Task: estimate the PBEsol result for TaNbN$_2$ (Imm2, no. 44) (biaxially strained by -1% in the (001) plane).
Answer: largest N–ligand distance in the first coordination shell 2.257 angstrom and ε$_⊥$ (normal to the (001) plane) 0.479 %

Q: What does r2SCAN give for TlInF$_2$ (Amm2, no. 38)?
A: The m$_e$* is 0.47 m₀.

Q: What does MACE-MPA-0 (machine-learned potential) give for CaLa2Ni4Ga2 (C2/m)?
A: The bulk modulus B$_0$ is 68 GPa.

Q: What does HSE06 give for In$_2$BAs$_3$ (I4/mmm, no. 139)?
A: The E$_{form}$ is 0.5 eV/atom.

Task: estimate the PET-OMAD-S (machine-learned potential) result for SrPbTe$_2$ (P4/mmm, no. 123) (in the CaPbTe$_2$ lattice).
Answer: C$_{44}$ 8.93 GPa and ν (Hill average) 0.316

Task: estimate the r2SCAN result for Nb3CN2 (Immm) (+3% shear strain between [010] and [001]).
Answer: density of states within about 0.2 eV of the Fermi energy 0.353 states/eV per atom, strain-induced change in total energy 4.409 meV atom⁻¹ and shear stress 4.205 GPa

Q: What does PBEsol give for ScCu$_2$O$_4$ (I4$_1$/a, no. 88)?
A: The density of states within about 0.4 eV of the Fermi energy is 0.444 states/eV per atom, the spin polarisation near the Fermi level is 19.74 % and the maximum local spin moment is 0.198 Bohr magnetons.

Q: What does HSE12s give for Si$_2$CGe (Pmc2$_1$, no. 26) (biaxially strained by -1.5% in the (100) plane)?
A: The density of states within about 0.2 eV of the Fermi energy is 0.029 states/eV per atom.

Q: What does r2SCAN+rVV10 give for SiSe$_2$ (P$\bar{3}$m1, no. 164) (+2.25% biaxial strain in (0001), no Poisson relaxation)?
A: The calculated smallest valence-to-conduction band gap at the same k-point is 1.404 eV.

Task: estimate the rVV10 result for C$_8$H$_6$CrS$_4$ (P$\bar{1}$, no. 2).
Answer: orientationally averaged effective hole mass (harmonic average) 3.689 m₀, polycrystalline shear modulus in the Voigt-Reuss-Hill approximation 3.90 GPa, aggregate Young's modulus Y (VRH) 10.31 GPa and ν (Hill average) 0.322

Q: What does rVV10 give for C$_{14}$H$_{14}$Cl$_2$HgN$_2$O (P$\bar{1}$, no. 2) (under 3 GPa)?
A: The mean atomic volume is 9 Å³/atom.
Measurements on C14H14Cl2HgN2O (P-1) at ambient pressure find a volume of 11.55 Å³/atom (293 K, diffraction).

Task: estimate the GAM result for MgBi2O4 (C2/m) (at 3 GPa).
Answer: m$_e$* 0.71 m₀

Q: What does HSE06 give for L12 PdCu3 (Pm-3m) (remark: doubtful: the k-mesh, or the interpolation on it, may be too coarse)?
A: The density of states within about 0.2 eV of the Fermi energy is 0.278 states/eV per atom and the average band velocity magnitude at E$_F$ is 9.323 10⁵ m/s.

Task: estimate the LDA result for MgCePd$_2$P$_2$ (P$\bar{3}$m1, no. 164).
Answer: mean atomic volume 16 Å³/atom

Q: What does r2SCAN give for ZrIrNiSn (R3m) (+1.2% uniaxial strain along [11-20]) (remark: doubtful)?
A: The calculated electronic band gap is 0.0 eV.

Q: What does PBEsol give for Cr2Mn3Al (P4/mmm) (at 10 GPa)?
A: The mean atomic volume is 11 Å³/atom.

Task: estimate the PBEsol result for Zr$_5$IrIn$_4$ (P4/mmm, no. 123).
Answer: density of states within about 0.2 eV of the Fermi energy 0.670 states/eV per atom

Task: estimate the PBEsol+DMFT result for Hf$_3$Cr$_2$C$_2$N$_3$ (R3m, no. 160) (in the Ti$_3$Cr$_2$C$_2$N$_3$ lattice).
Answer: long-time d-shell moment in the paramagnet (maximum over sites) 1.396 Bohr magnetons, max. instantaneous d moment 2.221 Bohr magnetons and mass enhancement m*/m 2.826

Task: estimate the HSE06 result for La$_4$Ag$_3$Li (Pmm2, no. 25).
Answer: density of states within about 0.2 eV of the Fermi energy 0.736 states/eV per atom

Q: What does WC give for Ni3Cd (I4/mmm) (on the lattice of Ni3Ga)?
A: The magnetization M is 0.2 Bohr magnetons per atom.

Q: What does PBEsol give for Li7Ni2 (P-31m)?
A: The density of states within about 0.2 eV of the Fermi energy is 0.616 states/eV per atom.

Task: estimate the PBEsol result for Co2AgCu2In (P3m1).
Answer: mean atomic volume 13 Å³/atom

Q: What does MACE-MPA-0 (machine-learned potential) give for Ta$_2$Re$_7$ (P$\bar{3}$m1, no. 164)?
A: The C$_{44}$ is 88.55 GPa, the ν (Hill average) is 0.369, the longitudinal sound velocity v$_l$ (polycrystalline) is 4.931 km s⁻¹, the polycrystalline shear wave velocity is 2.245 km s⁻¹ and the θ$_D$ from elastic constants is 302.0 K.

Q: What does r2SCAN give for Mn$_2$Li$_5$Ga (Pbam, no. 55)?
A: The mean atomic volume is 17 Å³/atom.

Q: What does r2SCAN give for Pd$_4$Ag$_2$AlZn (P4/mmm, no. 123)?
A: The density of states within about 0.2 eV of the Fermi energy is 0.250 states/eV per atom, the polycrystalline shear modulus in the Voigt-Reuss-Hill approximation is 53.14 GPa, the aggregate Young's modulus Y (VRH) is 142.2 GPa, the C$_{11}$ is 209.6 GPa, the C$_{12}$ is 103.6 GPa and the C$_{13}$ is 128.3 GPa.

Q: What does PBEsol give for Ba$_4$SbTe$_2$Br (I4/mmm, no. 139)?
A: The E$_{form}$ is -1.7 eV/atom.

Task: estimate the DD-r2SCANH result for C$_{10}$H$_{10}$Br$_2$CdN$_6$O$_2$ (P$\bar{1}$, no. 2).
Answer: calculated electronic band gap 4.8 eV

Q: What does HSE06 give for Cd$_2$Hg$_3$S$_3$Se$_2$ (R$\bar{3}$m, no. 166) (in the Cd$_2$Pb$_3$S$_3$Se$_2$ lattice)?
A: The density of states within about 0.2 eV of the Fermi energy is 0.264 states/eV per atom.

Q: What does N12 give for Ca$_2$Pd$_4$As$_3$Sb (P$\bar{4}$m2, no. 115)?
A: The calculated electronic band gap is 0.0 eV.

Q: What does r2SCAN give for Y$_6$ScGaN$_8$ (P2/m, no. 10)?
A: The average distance from the Ga site to its 6 nearest neighbors is 2.317 angstrom.

Task: estimate the optB86b-vdW+SOC result for MoWAl$_{10}$ (P312, no. 149).
Answer: density of states within about 0.4 eV of the Fermi energy 0.192 states/eV per atom

Q: What does LDA give for TiAgAl$_3$ (P3m1, no. 156) (under 20 GPa)?
A: The calculated electronic band gap is 0.0 eV.